r²SCAN gives NiAgF2 (space group R-3m) a calculated band gap of 0.00 eV.
r²SCAN gives the (100) surface of ZnAl (space group P4/nmm) (7.0 Å film) (remark: doubtful) a density of states within about 0.2 eV of the Fermi level of 0.398 states/eV per atom.
SevenNet-l3i5 (machine-learned potential) gives the (100) surface of VO2 (space group I4/m) (15.0 Å film) a surface energy of 0.49 J/m².
r²SCAN predicts that a (001) slab of monoclinic NbWMo2C2 (space group P2_1) (18.2 Å slab) has a work function of 3.88 eV.
PET-OMAD-S (machine-learned potential) gives a (010) slab of orthorhombic NbPdSi (space group Pnma) (9.4 Å slab) a surface energy of 2.45 J/m².
N12 gives a neutral O vacancy in RaPtBiO6 (space group P312) (27-atom cell) a density of states within about 0.4 eV of the Fermi level of 0.553 states/eV per atom.
HSE06 gives a (100) slab of orthorhombic ordered Hg0.2Zn0.8S0.6Se0.4 (space group Imm2) (5.9 Å slab) an electron affinity of 3.70 eV.
LDA predicts that cubic ordered NbMnNiAl0.75Ga0.25 (space group P-43m) has a calculated band gap of 0.00 eV.
rMS-RPBEl gives substitutional antimony on the yttrium site in scheelite-type YVO4 (space group I4_1/a) (sublattice concentration 1/4) (remark: doubtful: it includes the strain energy of another functional's geometry) a substitution energy of 7.07 eV.
HSE06 predicts that ilmenite-type MgGeO3 (space group R-3) has a lattice constant a of 4.936 Å, a lattice constant c of 13.74 Å, a density of 4.981 g/cm³, a mean distance to the nearest neighbour of 1.891 Å and a mean distance from Ge to its 6 nearest neighbours of 1.902 Å. When it is measured, a = 4.938, c = 13.743 Å (diffraction) and the density is 4.97 g/cm³ (ilmenite).
HISS predicts that the (101) surface of W3RuIr2 (space group P4/mmm) (10.7 Å film) has a work function of 4.62 eV.
HSE06 gives a neutral silicon-site vacancy in trigonal Mg3RhAl3Si2 (space group P31m) (supercell size: 54 atoms, reference: pure elements) (remark: doubtful: it includes the strain energy of another functional's geometry) a defect formation energy of 0.67 eV.
MACE-MPA-0 (machine-learned potential) predicts that a neutral copper-site vacancy in tetragonal Sc2CuAl (space group P4/mmm) (supercell size: 32 atoms, reference: pure elements) has a defect formation energy of 1.14 eV.
PET-MAD-S 1.6 (machine-learned potential) gives Ti2ZnN MAX phase a volume of 12.8 Å³ per atom.
r²SCAN gives tetragonal RhCu2In (space group P4/mmm) a lattice constant a of 3.792 Å and a lattice constant c of 3.946 Å.
GGA-PBEsol predicts that substitutional tantalum on the aluminum site in chalcopyrite CuAlTe2 (sublattice concentration 1/8) has a calculated gap between filled and empty levels of 0.140 eV.